## Sr2Fe2O5 [P4/mmm]
SevenNet-l3i5 (machine-learned potential) results
lowest optical phonon at the zone centre (negative if imaginary): 85.96 cm⁻¹

## ordered Mg0.5Zn0.5O [No. 156], P3m1-ordered, unlike-pair fraction 50%
rigid-ion Morse (force field) results
volume: 11.8 Å³ per atom

## SiC (silicon carbide) [No. 156]
GGA-PBEsol results
mean electron mass: 0.35 electron masses
experiment: SiC (phase not stated): electron mass 0.6 m_e (mean value)

## AgMo2KC2 [No. 187], uniaxial [0001] strain of +1.5%
GGA-PBE results
lattice constant a: 3.148 Å
lattice constant c: 11.12 Å
density: 6.313 g/cm³
mean distance to the nearest neighbour: 2.331 Å
shortest distance from K to its first shell of neighbours: 2.928 Å
longest distance from K to its first shell of neighbours: 3.148 Å

## YFe2B2 [I4/mmm], -4.5% biaxial strain in the (100) plane, other dimensions held
LDA results
net moment: 0.30 μB per atom

## C14 Mn2Ta, +1.6% biaxial (0001) strain at constant perpendicular cell length
GGA-PBEsol results
lowest optical phonon at the zone centre (negative if imaginary): 71.21 cm⁻¹

## YScGaN3 [C2/m]
r²SCAN results
mean electron mass: 0.40 electron masses

## CuLiHBr [No. 160]
PET-MAD-S 1.6 (machine-learned potential) results
elastic constant C44: 8.87 GPa

## AlRuBi2O6 [No. 123]
GGA-PBE results
energy of formation: -1.35 eV per atom

## Ga3SbN4 [No. 215]
GFN1-xTB (tight binding) results
remark: without LO-TO splitting
top optical phonon: 584 cm⁻¹

## BaTiO3 [Amm2], -1% biaxial strain in the (100) plane
PET-OMAD-S (machine-learned potential) results
volume: 12.6 Å³ per atom
experiment: unstrained BaTiO3 (Amm2): volume 12.85 Å³/atom (diffraction)

## CoLu2Si4O12 [No. 12]
r²SCAN results
largest spin moment on one atom: 2.730 μB